Computed values

optB86b-vdW predicts that Ni6SiSb (P4/mmm) has a volume of 11.7 Å³ per atom.

PET-OMat-S (machine-learned potential) predicts that Zr$_{6}$NiGa$_{2}$ (P$\bar{6}$2m) has a volume of 20.0 Å³ per atom.

r²SCAN gives GeHf$_{2}$Te$_{3}$ (P$\bar{3}$m1) a volume of 25.9 Å³ per atom.

MACE-MPA-0 (machine-learned potential) gives ordered Al$_{0.5}$In$_{0.5}$O (I4mm) (-2% uniaxial deformation along [110]) a volume of 15.3 Å³ per atom.

MACE-MPA-0 (machine-learned potential) gives Sc$_{2}$MnAuC (P4/mmm) (at a pressure of 4 GPa) (remark: not the ground state) a volume of 14.9 Å³ per atom.

HSE12s gives Pt2NiZn (Cmmm) (remark: doubtful: the cell isn't fully relaxed) a volume of 13.6 Å³ per atom.

As measured, GeTe (Fm-3m) has a volume of 26.81 Å³/atom (diffraction). rVV10 gives cubic GeTe a volume of 28.3 Å³ per atom.

GGA-PBEsol predicts that Ag$_{3}$Al$_{2}$GaO$_{6}$ (C2/m) has a volume of 11.3 Å³ per atom.

DFT-LDA predicts that RbAlPH (P6$_{3}$mc) (+1.5% (0001) biaxial strain) has a volume of 21.0 Å³ per atom.

optPBE-vdW predicts that VPd$_{2}$Ag (P4/mmm) has a volume of 15.5 Å³ per atom.

HISS predicts that IrNiSn$_{4}$ (P4/mmm) has a volume of 20.1 Å³ per atom.

GGA-PBEsol gives SrMg$_{2}$P$_{2}$ (P$\bar{3}$m1) (+1.6% uniaxial deformation along [0001]) a volume of 23.0 Å³ per atom.

MACE-MPA-0 (machine-learned potential) predicts that Rh$_{5}$Ni (P4/mmm) has a volume of 13.7 Å³ per atom.

GGA-PBEsol gives In$_{6}$PAs$_{5}$ (C222) a volume of 27.7 Å³ per atom.

In experiments on AuCu (P4/mmm), the volume is 14.39 Å³/atom (diffraction). HSEsol gives L10 AuCu a volume of 14.3 Å³ per atom.

WC predicts that CsLuSTe (R3m) has a volume of 31.2 Å³ per atom.

r²SCAN gives YNi$_{2}$In$_{4}$ (I4/mmm) a volume of 19.5 Å³ per atom.

r²SCAN gives Ti$_{2}$Cu (I4/mmm) a volume of 15.2 Å³ per atom.

TM predicts that CeTaSbO (P4/nmm) has a volume of 19.6 Å³ per atom.

r²SCAN predicts that IrSbP (P2$_{1}$/c) has a volume of 18.7 Å³ per atom.

PET-MAD-S 1.6 (machine-learned potential) predicts that TaPdGe (P6$_{3}$mc) has a volume of 16.0 Å³ per atom.

GGA-PBEsol predicts that YAgSi (P63mc) has a volume of 19.8 Å³ per atom.

Stillinger-Weber (force field) predicts that HgZn3S4 (P3m1) has a volume of 21.1 Å³ per atom.

r²SCAN predicts that MgY$_{2}$Al (Fm$\bar{3}$m) has a volume of 25.0 Å³ per atom.